Calculated properties

Q: What does rev-vdW-DF2 give for Cl1 H1 Hf1 S1 [R3m] (remark: without LO-TO splitting)?
A: The highest zone-center phonon is 1378 cm-1.

Q: What does DFT (LDA) give for As1 K1 Na1 Rb1 [P6₃mc] (remark: without LO-TO splitting)?
A: The highest zone-center phonon is 165 cm-1.

Task: estimate the DFT (LDA) result for 3R-silver indium oxide (remark: without LO-TO splitting).
Answer: highest zone-center phonon 624 cm-1
Experimentally, AgInO2 (R-3m) has a highest zone-centre phonon of 614 cm⁻¹ (3-layer polytype, powder, Raman).

Task: estimate the PET-OMat-S (machine-learned potential) result for C1 N4 Ta3 Zr2 [P3m1] (remark: without LO-TO splitting).
Answer: highest zone-center phonon 599 cm-1

Task: estimate the DFT-PBEsol result for Nb5MnRh4 [P4/mmm] (remark: without LO-TO splitting).
Answer: highest zone-center phonon 243 cm-1

Task: estimate the PET-OMat-S (machine-learned potential) result for Cr4 In1 Mo1 [F4̄3m] (remark: without LO-TO splitting).
Answer: highest zone-center phonon 328 cm-1

Q: What does PET-OMat-S (machine-learned potential) give for C2 Cr2 Ti1 V1 [P6₃/mmc] (remark: without LO-TO splitting)?
A: The highest zone-center phonon is 704 cm-1.

Q: What does PET-OMat-S (machine-learned potential) give for Cr6CSe2 [C2/m] (remark: without LO-TO splitting)?
A: The highest zone-center phonon is 698 cm-1.

Q: What does PET-OMAD-S (machine-learned potential) give for Bi1 Hf1 [P2₁3] (remark: without LO-TO splitting)?
A: The highest zone-center phonon is 155 cm-1.

Q: What does rVV10 give for C₂₄H₂₀ClNO₂Te₂ [P1̄] (remark: without LO-TO splitting)?
A: The highest zone-center phonon is 3130 cm-1.

Q: What does MACE-MPA-0 (machine-learned potential) give for Be4 Cs1 Sb3 [P4/mmm] (remark: without LO-TO splitting)?
A: The highest zone-center phonon is 426 cm-1.

Task: estimate the PET-OMat-S (machine-learned potential) result for Au3 Cu4 Si1 [P4/mmm] (remark: without LO-TO splitting).
Answer: highest zone-center phonon 249 cm-1

Task: estimate the DFT (LDA) result for Ca1 Ge1 Mg1 [P6̄2m] (remark: without LO-TO splitting).
Answer: highest zone-center phonon 292 cm-1

Task: estimate the SevenNet-l3i5 (machine-learned potential) result for CuTa₂O₆ (copper(II) tantalate) [P4̄2₁m] (remark: without LO-TO splitting).
Answer: highest zone-center phonon 866 cm-1

Q: What does SevenNet-l3i5 (machine-learned potential) give for rock-salt indium(III) nitride [Fm3̄m] (remark: without LO-TO splitting)?
A: The highest zone-center phonon is 263 cm-1.
Experimentally, InN (F-43m) has a highest zone-centre phonon of 457 cm⁻¹ (film, Raman scattering).

Task: estimate the MACE-MPA-0 (machine-learned potential) result for LuIrFeB2 [I-4m2] (remark: without LO-TO splitting).
Answer: highest zone-center phonon 548 cm-1